First-principles data

r²SCAN+U run on ZnV2O4 (No. 88) finished: elastic shear modulus = 72 GPa, E-modulus = 191 GPa
Boltzmann equation in r²SCAN run on Ni2FeSbO6 (No. 146) finished: relative coherence contribution to the lattice thermal conductivity at room temperature (BTE, r2SCAN) = 1.89 %, average phonon broadening relative to mode frequency at room temperature from the BTE with the r2SCAN functional = 1.43 %
r2SCAN run on CaF2-type cobalt disilicide(331) slab, spin-paired calculation finished: surface energy = 1.9 J/m^2
Boltzmann equation in the hybrid HSE06, with La's mass set to 175 run on LaAgTe2 (No. 156), temperature: 300, mass of: La, mass: 175.0 finished: direction-averaged lattice thermal conductivity κ_lat at room temperature from the HSE06 phonon BTE with one element's atomic mass altered = 1.36 W m⁻¹ K⁻¹, maximum directional κ_lat at room temperature from the phonon BTE with HSE06 force constants and an artificial mass for one element = 1.56 W m⁻¹ K⁻¹, phonon thermal conductivity κ_ph in the lowest-κ direction at room temperature, from the Boltzmann equation with the HSE06 hybrid functional and a modified mass for one element = 0.94 W m⁻¹ K⁻¹, lattice thermal conductivity anisotropy ratio κ_max/κ_min at room temperature (BTE, HSE06, one element's mass changed) = 1.67, isotopically pure κ_lat at room temperature (orientational average, phonon BTE, HSE06, mass substitution on one element) = 1.36 W m⁻¹ K⁻¹, phonon ⟨Γ/ω⟩ at room temperature (HSE06, BTE, modified mass for one element) = 4.29 %
Ziman's formula (on r²SCAN's electron-phonon coupling, with PBEsol's spin-orbit correction) run on Zr2PtSi2 (No. 71) finished: temperature coefficient of the phonon-limited resistivity at room temperature = 0.384 % per K
HSE06 run on Nb3Sb2Te5 (No. 217), temperature: 300 finished: lattice thermal conductivity along the most conductive direction at room temperature from the Boltzmann transport equation with HSE06 = 11.71 W m⁻¹ K⁻¹, Tr(κ_L)/3 of the isotope-pure crystal at room temperature from the phonon Boltzmann equation with HSE06 = 12.85 W m⁻¹ K⁻¹, four-phonon scattering fraction for heat-carrying phonons at room temperature (BTE, HSE06) = 1.0 %, phonon mean-free-path at a normalised accumulated thermal conductivity of 0.5 at room temperature (Peierls–Boltzmann equation, HSE06) = 141.5 nm, lattice thermal conductivity κ_a at room temperature (Boltzmann transport, HSE06 hybrid functional) = 11.71 W m⁻¹ K⁻¹, HSE06 phonon thermal conductivity in the b direction at room temperature from Boltzmann transport theory = 11.71 W m⁻¹ K⁻¹
r2SCAN run on AcPd2Ge2 (C2/c) finished: spin polarization of the current (negative for minority spin) = 0.00 %, smallest unscreened plasma frequency for any polarisation direction = 3.04 eV, maximum directional plasma frequency ω_p,max = 3.83 eV, ρλ product = 19.1 10⁻¹⁶ Ω m², ρλ along the best axis = 17.3 10⁻¹⁶ Ω m², ρ × λ (worst-case axis) = 21.9 10⁻¹⁶ Ω m²
r2SCAN run on Gd3Ni6Al2 (Im-3m), (310) surface finished: surface energy = 1.6 J/m^2
r²SCAN+rVV10 run on RaSrMgP2 (No. 36) finished: mass per unit volume = 4.63 g cm⁻³, energy above the lowest-energy combination of other phases = 68 meV per atom, atomisation energy per atom = 3.62 eV/atom
HSE06 run on BaS2 (C2/c) finished: calculated minimum direct band gap = 2.73 eV
r2SCAN run on SrBiO3 (No. 146) finished: cell volume per atom = 16 Å³ per atom [experiment: SrBiO3 (P21/c): volume = 15.38 Å³/atom (diffraction)]
r2SCAN run on MgBe2Se3 (No. 36), temperature: 300 finished: r2SCAN BTE lattice thermal conductivity along c at room temperature = 20.30 W m⁻¹ K⁻¹